Calculated properties

* hexagonal Ni₂Mo₃O₈ [P6₃mc, no. 186]: HSE06 (remark: doubtful) theoretical largest gap near E_F 2.756 eV [measured: band gap 1.7 eV (polar hexagonal A2Mo3O8 (kamiokite type), single crystal, optical transmittance)]
* orthorhombic ordered InP₀.₇₅Sb₀.₂₅ [Pmm2, no. 25], silicon-for-indium substitution (Si(In)) (next to 2 P and 2 Sb), 1 in every 16 substituted: HSE06 theoretical largest gap near E_F 0.514 eV, theoretical gap between the highest occupied and lowest unoccupied levels 0.000 eV